First-principles data

| compound | symmetry | case | functional | remark | result | measured |
|---|---|---|---|---|---|---|
| InSb3S6 | Cm, #8 | neutral sulfur monovacancy (V_S) (site 2 of 6), 30-atom cell | HSE06@PBE | doubtful: the step to a band edge, which was taken from another method's bands, may not hold here | calculated width of the largest electronic gap close to EF 0.233 eV; calculated ε(lowest unoccupied) − ε(highest occupied) 0.233 eV | - |
| ordered Ge0.5Si0.5P | - | selenium-on-phosphorus substitution (Se_P) (site 5 of 6) in a sheet, 5.56% Se | DFT (PBE) | - | calculated width of the largest electronic gap close to EF 1.513 eV; calculated ε(lowest unoccupied) − ε(highest occupied) 0.000 eV | - |
| In2ScAlO6 | P-6m2, #187 | neutral antisite indium on the aluminum sublattice (In_Al), 40-atom cell | HSE03 | - | calculated width of the largest electronic gap close to EF 3.470 eV; calculated ε(lowest unoccupied) − ε(highest occupied) 3.470 eV | - |
| ordered W0.5Mo0.5O3 | P4mm, #99 | neutral tungsten monovacancy (V_W), 32-atom cell | hybrid DFT (HSE06) | doubtful: the cell's symmetry or starting geometry may have kept it from a lower structure | calculated width of the largest electronic gap close to EF 1.757 eV; calculated ε(lowest unoccupied) − ε(highest occupied) 0.332 eV | - |
| ordered Sn0.25Ge0.75Se | Pm, #6 | neutral germanium monovacancy (V_Ge) (site 1 of 3), 32-atom cell | vdW-DF-C09 | - | calculated width of the largest electronic gap close to EF 0.621 eV; calculated ε(lowest unoccupied) − ε(highest occupied) 0.000 eV | - |
| rutile hafnium(IV) oxide | - | neutral oxygen monovacancy (V_O), 24-atom cell | HSE06@PBE | - | calculated width of the largest electronic gap close to EF 3.319 eV; calculated ε(lowest unoccupied) − ε(highest occupied) 2.034 eV | undoped HfO2 (monoclinic, P21/c): band gap 5.7 eV |
| In3Ga2P3As2 | Cm | neutral As vacancy (next to 1 Ga and 3 In), 30-atom cell | DFT (LDA) | - | calculated width of the largest electronic gap close to EF 0.229 eV; calculated ε(lowest unoccupied) − ε(highest occupied) 0.000 eV | - |
| Y2PF3 | Cmmm | C substituting for P, 1 in 4 | HSE06@PBE | - | calculated width of the largest electronic gap close to EF 1.794 eV; calculated ε(lowest unoccupied) − ε(highest occupied) 1.794 eV; total spin magnetic moment of the cell 1 μB; maximum site-projected spin moment 0.220 μB | - |
| AlB2N3 | I-4m2, #119 | - | HSEsol | - | calculated width of the largest electronic gap close to EF 4.407 eV; calculated ε(lowest unoccupied) − ε(highest occupied) 4.407 eV | - |
| GeSiO4 | C2221 | neutral O vacancy (site 2 of 2), 24-atom cell | revTPSS | - | calculated width of the largest electronic gap close to EF 4.630 eV; calculated ε(lowest unoccupied) − ε(highest occupied) 4.630 eV | - |
| ordered MoSSe0.5Te0.5 | P3m1, #156 | - | PBE+D3(BJ) | - | calculated width of the largest electronic gap close to EF 0.287 eV; calculated ε(lowest unoccupied) − ε(highest occupied) 0.287 eV | - |
| ordered HfSn0.5Ge0.5O4 | Immm, #71 | - | HSE03 | - | calculated width of the largest electronic gap close to EF 3.511 eV; calculated ε(lowest unoccupied) − ε(highest occupied) 3.511 eV | - |
| molybdic anhydride (MoO3) | Pnna, #52 | - | DFT (PBEsol) | - | calculated width of the largest electronic gap close to EF 1.654 eV; calculated ε(lowest unoccupied) − ε(highest occupied) 1.654 eV | MoO3 (Pnma): band gap 2.8 eV (powder, diffuse reflectance) |
| Ca2Ti2MnO8 | C2/m, #12 | neutral fluorine in an interstitial position (F_i), 26-atom cell | hybrid DFT (HSE06) | - | calculated width of the largest electronic gap close to EF 2.584 eV; calculated ε(lowest unoccupied) − ε(highest occupied) 0.755 eV; total spin magnetic moment of the cell 5 μB; maximum site-projected spin moment 2.522 μB | - |
| CdZnIn4O8 | F-43m | neutral O interstitial, 28-atom cell | DFT (PBEsol) | - | calculated width of the largest electronic gap close to EF 0.324 eV; calculated ε(lowest unoccupied) − ε(highest occupied) 0.262 eV | - |
| YTiAl2O6 | R3, #146 | - | DFT (r2SCAN) | - | calculated width of the largest electronic gap close to EF 3.159 eV; calculated ε(lowest unoccupied) − ε(highest occupied) 0.799 eV | - |